Simulation summary

At the LAK level, MgZn2O3 in I4/mmm shows an atomic volume of 9.9 Å³ per atom.

At the DFT-r2SCAN level, CsLaSeTe in R3m (remark: without LO-TO splitting) shows a highest phonon wavenumber at q = 0 (without LO–TO splitting) of 152 cm⁻¹.

According to PET-MAD-S 1.6 (machine-learned potential), LaAuGa2 in R-3m (-3% biaxial strain in the (0001) plane) has a strain energy of 24.83 meV atom⁻¹ and a half-trace of the in-plane stress tensor (compression negative) of -6.223 GPa.

At the AM05 level, HfSeH2 in Pmn21 (remark: doubtful: the gap is so narrow that the bands may be crossed or inverted) shows a calculated lowest direct band-gap energy E_dir of 0.313 eV.

When In3Al2P5 (alloy, P63mc) is measured, the band gap is 2.23 eV (nanostructure, 300 K, photoluminescence). According to HISS, In3Al2P5 in I-4m2 ((001) biaxial strain, ε = +2%) has a calculated lowest direct band-gap energy E_dir of 2.294 eV.

According to PET-OMAD-S (machine-learned potential), ScAl3Ir4 in Im-3m has a modulus of rigidity (Hill average) of 114.7 GPa, a Young's modulus (Voigt–Reuss–Hill average) of 292.1 GPa, a highest Γ-point phonon frequency of the simulation cell of 341.9 cm⁻¹, an enthalpy of mixing ΔH_mix from the Pm-3m end members ScIr and AlIr of -9.161 meV atom⁻¹, a Hill-averaged Poisson ratio of 0.274 and a longitudinal sound speed in the polycrystalline material of 5.272 km/s.

At the AM05 level, Hf6C in P-31m shows a near-Fermi-level density of states (DOS, window half-width ≈ 0.4 eV) of 0.832 states/eV per atom.

At the SG4 level, ZnLa3O in Pm-3m (lattice parameters set to MgLa3O values) shows a wavenumber of the lowest-lying optical phonon at the Brillouin zone centre (negative if imaginary) of 64.57 cm⁻¹.

According to DFT-PBEsol, D022 VNi3 in I4/mmm has a ρ0 × λ (∥ c) of 11.23 10⁻¹⁶ Ω m².

At the DFT-HSE06 level, La2AgAl7 in P4mm (remark: without LO-TO splitting) shows a highest phonon wavenumber at q = 0 (without LO–TO splitting) of 396 cm⁻¹.

Experimentally, SnO2 (P42/mnm) has a band gap of 3.6 eV (bulk). At the QSGW level, rutile SnO2 shows a calculated lowest direct band-gap energy E_dir of 3.929 eV.

At the PBEsol0 level, SrOs2O6 in P-31m shows an atomic volume of 13.5 Å³ per atom.

At the DFT-HSE06 level, In3PSb2 in P3m1 (remark: without LO-TO splitting) shows a highest phonon wavenumber at q = 0 (without LO–TO splitting) of 303 cm⁻¹.

According to PET-OMat-S (machine-learned potential), Ca2AuZn3 in Cm has a bulk elastic modulus of 46 GPa.

According to DFT-PBEsol, Zn3CoN in P4/mmm (uniaxial strain ε = -2% along [001]) has a magnetization M of 0.10 μ_B/atom.

According to PET-MAD-S 1.6+D3(BJ) (machine-learned potential), In3Ga2As2P3 in R3m has a modulus of rigidity (Hill average) of 33.18 GPa, a Young's modulus (Voigt–Reuss–Hill average) of 85.38 GPa, an elastic stiffness coefficient c11 of 113.5 GPa, an elastic stiffness coefficient c12 of 43.31 GPa, an elastic stiffness coefficient c13 of 37.60 GPa and an elastic stiffness coefficient c33 of 136.6 GPa.

At the DFT-r2SCAN level, Ba2EuCaMg2 in I4/mmm (remark: not the ground state; without LO-TO splitting) shows a highest phonon wavenumber at q = 0 (without LO–TO splitting) of 160 cm⁻¹.

According to DFT-PBEsol, Cs2Pb2I2Cl3Br in Amm2 (shear strain of +1.8% between the [100] and [001] directions) has a calculated lowest direct band-gap energy E_dir of 1.579 eV.

At the DFT-r2SCAN level, Cs2H2FCl3 in Fmm2 (uniaxial strain ε = -2.4% along [100]) shows a strain energy of 0.685 meV atom⁻¹ and a tension-positive uniaxial stress of -0.322 GPa.

At the vdW-DF3-opt2 level, HfTiZn in P4/nmm shows an atomic volume of 17.5 Å³ per atom.

At the DFT-PBEsol level, Ra2SrBr6 in P-62m shows a calculated bandgap energy of 3.51 eV.

At the HISS level, MnCo2Ge in Fm-3m (at 2.5 GPa) (remark: doubtful) shows an atomic volume of 13.3 Å³ per atom.

At the DFT-PBEsol level, CaTl2SiSe4 in I-42m shows an atomic volume of 26.7 Å³ per atom.

At the r2SCAN+D3(BJ) level, TiPt2Se4Te2 in P-3m1 (-2% uniaxial strain along [11-20]) shows a ⟨ε⊥⟩ of 0.774 %.